Simulation summary

r2SCAN run on KNaCu2Te2 [P-3m1] finished: effective mass of electrons = 0.14 m_0
optB88-vdW run on ceria (CeO2), -2.4% (001) biaxial strain finished: cell volume per atom = 13.4 Å³ per atom; vs expt.: unstrained CeO2 (Fm-3m): volume 13.19 Å³/atom (295 K, diffraction)
PBEsol run on YAgSe2 [P3m1] finished: Debye temperature derived from elastic moduli = 187.1 K
Stillinger-Weber (force field) run on Cd2Hg2ZnSe5 [R3m] finished: lowest optical phonon frequency at Γ (imaginary shown as negative) = 29.43 cm-1
SevenNet-0 (machine-learned potential) run on ZrV3Ru4 [Im-3m] finished: transverse sound velocity v_t of the polycrystalline aggregate = 2.008 km/s, Debye temperature derived from elastic moduli = 276.3 K
Stillinger-Weber (force field) run on Zn2STe [P3m1], under uniaxial strain of +1% in the [11-20] direction (remark: without LO-TO splitting) finished: highest Γ-point phonon frequency = 438 cm-1
HSE06 run on MnCoNiMg [F-43m] (remark: doubtful) finished: cell volume per atom = 14.0 Å³ per atom
r2SCAN run on Cd3PBr2Cl [Pm] finished: bulk elastic modulus = 17 GPa
MS2 run on TaVSi2As2 [P4mm] (remark: doubtful: it includes the strain energy of another functional's geometry) finished: formation energy from the elements = -0.46 eV per atom
PBEsol run on Al2NP [P3m1], +0.5% (0001) biaxial strain (remark: without LO-TO splitting) finished: highest Γ-point phonon frequency = 721 cm-1
r2SCAN run on La2PtSn3 [Imm2] finished: formation energy from the elements = -0.87 eV per atom
r2SCAN run on In5As3SO2 [Pmm2] finished: calculated energy gap = 0.00 eV